{"formula": "SnZn2SiO6", "sg": "R3", "case": "ε_biax = +2.4% in the (0001) plane", "xc": "MACE-MPA-0 (machine-learned potential)", "mean atomic volume [Å^3/atom]": 11}
{"formula": "CuGaInO4", "sg": "R3m", "case": "uniaxially strained by -1.5% along [11-20]", "xc": "DFT-PBE", "unit-cell parameter a [angstrom]": 3.435, "cell length c [angstrom]": 24.99, "crystal density [g/cm3]": 6.158, "mean NN distance [angstrom]": 1.996, "shortest bond length from Cu to its first coordination sphere [angstrom]": 1.981, "distance from Cu to its farthest first-shell neighbor [angstrom]": 2.180}
{"formula": "TaBiTe4", "sg": "P-6m2", "case": "ε = -2.25% along [11-20], all other strain components zero", "xc": "rev-vdW-DF2", "DOS near EF (about ±0.2 eV) [states/eV per atom]": 0.865, "E(ε) − E(0) [meV/atom]": 1.820, "uniaxial tensile stress (negative in compression) [GPa]": -0.719}
{"formula": "germanium (Ge)", "sg": "Ia-3", "xc": "DFT-PBEsol", "DOS near EF (about ±0.2 eV) [states/eV per atom]": 0.204, "E − E(P63/mmc) [meV/atom]": 106.1}
{"formula": "zinc blende copper(I) bromide", "measured": "band gap 3.08 eV (γ, cubic, direct, at low temperature)", "xc": "DFT-HSE06", "calculated energy band gap [eV]": 1.7}
{"formula": "face-centered cubic platinum", "measured": "C44 76.5 GPa (fcc)", "xc": "DFT-PBE", "C44 [GPa]": 62.22}
{"formula": "PbFe3", "sg": "Fm-3m", "xc": "MACE-MPA-0 (machine-learned potential)", "remark": "without LO-TO splitting", "highest Γ-point phonon frequency [cm^-1]": 191}
{"formula": "MnAlO3", "sg": "P-1", "xc": "mBJ", "net spin moment [μB/atom]": 0.0}
{"formula": "Ga2BiN3", "sg": "P3m1", "xc": "DFT-r2SCAN", "wavenumber of the lowest-lying optical phonon at the Brillouin zone centre (negative if imaginary) [cm^-1]": 27.12}
{"formula": "Ag5CuSn2", "sg": "Pm", "xc": "PBE+D3", "enthalpy of formation [eV/atom]": 0.0}
{"formula": "Nb2Se5", "sg": "I4/mmm", "case": "external pressure of 2 GPa", "xc": "DFT-r2SCAN", "calculated energy band gap [eV]": 0.0}
{"formula": "ReWS3Se", "sg": "P3m1", "xc": "DFT (LDA)", "DOS near EF (about ±0.2 eV) [states/eV per atom]": 0.593, "highest spin magnetic moment among all atomic sites [Bohr magnetons]": 0.000}
{"formula": "ReVS4", "sg": "P-3m1", "case": "ε_biax = +1.5% in the (0001) plane", "xc": "PBE+D3(BJ)", "DOS near EF (about ±0.4 eV) [states/eV per atom]": 0.681, "spin polarization near the Fermi level [%]": -7.68, "highest spin magnetic moment among all atomic sites [Bohr magnetons]": 0.596, "E(ε) − E(0) [meV/atom]": 3.656, "⟨σ∥⟩ (tension positive) [GPa]": 2.310}
{"formula": "Ti4S6TeSe", "sg": "Pm", "xc": "r2SCAN+rVV10", "remark": "doubtful: it includes the strain energy of another functional's geometry", "enthalpy of formation [eV/atom]": -1.5}
{"formula": "MgGePb2N4", "sg": "Ama2", "xc": "DFT-PBEsol", "mean atomic volume [Å^3/atom]": 15}
{"formula": "BaCaPt3O8", "sg": "R3m", "xc": "DFT (LDA)", "calculated direct band gap [eV]": 0.529}
{"formula": "14H-silicon carbide", "case": "ε_biax = +0.75% in the (10-10) plane", "measured": "unstrained SiC (6H, P63mc): band gap 3.02 eV (indirect)", "xc": "PBE0@PBE", "calculated energy band gap [eV]": 3.3}
{"formula": "ZnCdSe2", "sg": "Pmc21", "xc": "DFT-PBE", "remark": "without LO-TO splitting", "highest Γ-point phonon frequency [cm^-1]": 202}
{"formula": "WMo3O8", "sg": "P2/m", "xc": "DFT-PBE", "remark": "doubtful: it includes the strain energy of another functional's geometry", "enthalpy of formation [eV/atom]": -1.9}
{"formula": "scandium tantalate (ScTaO4)", "sg": "Pc", "case": "external pressure of 12 GPa", "xc": "DFT-PBEsol", "unit-cell parameter a [angstrom]": 4.867, "cell parameter along the b axis [angstrom]": 5.059, "cell length c [angstrom]": 4.947, "crystal density [g/cm3]": 7.980, "mean NN distance [angstrom]": 1.979, "shortest bond length from Sc to its first coordination sphere [angstrom]": 2.010}
{"formula": "beta-lithium aluminium hydride", "case": "uniaxially strained by +2% along [001]", "measured": "unstrained LiAlH4 (P21/c): volume 11.47 Å³/atom (diffraction)", "xc": "DFT-PBEsol", "mean atomic volume [Å^3/atom]": 9}
{"formula": "Rb2Cs2Cl3Br", "sg": "P4mm", "case": "ε_biax = -0.8% in the (100) plane", "xc": "PET-MAD-S 1.6 (machine-learned potential)", "mean atomic volume [Å^3/atom]": 34}
{"formula": "Ge9Si", "sg": "I-4m2", "case": "applied [100]–[001] shear of +1.5%", "xc": "Tersoff (force field)", "wavenumber of the lowest-lying optical phonon at the Brillouin zone centre (negative if imaginary) [cm^-1]": 81.41}
{"formula": "ZrHf4C4O", "sg": "R3m", "xc": "optB88-vdW", "calculated energy band gap [eV]": 0.0}
{"formula": "In3P2As", "sg": "Pmn21", "xc": "DFT-PBEsol", "enthalpy of formation [eV/atom]": -0.2}
{"formula": "Al2GaSb2As", "sg": "P3m1", "xc": "optB88-vdW", "enthalpy of formation [eV/atom]": -0.3}
{"formula": "LiBS2", "sg": "R3m", "xc": "AM05", "harmonic average of the effective mass of holes over crystal directions [m_e]": 0.798}
{"formula": "rhombohedral BTO", "case": "ε_biax = +0.8% in the (10-10) plane", "measured": "unstrained BaTiO3 (phase not stated): electron mass 10 m_e (smallest effective mass, slightly oxygen-deficient)", "xc": "DFT-PBE", "electron effective mass m* [m_e]": 1.25}
{"formula": "SrZrNi4P4", "sg": "C2/m", "case": "at 3 GPa", "xc": "DFT-PBEsol", "mean atomic volume [Å^3/atom]": 13}
{"formula": "Al3As2Sb", "sg": "P3m1", "case": "ε_biax = -0.5% in the (0001) plane", "xc": "DFT-r2SCAN", "electron effective mass m* [m_e]": 0.21}
{"formula": "Al3Ga2P3As2", "sg": "R3m", "case": "ε_biax = -1.5% in the (0001) plane", "xc": "DFT-PBE", "electron effective mass m* [m_e]": 0.36}
{"formula": "Nb5MoN6", "sg": "P-6m2", "xc": "DFT-PBE", "enthalpy of formation [eV/atom]": -1.0}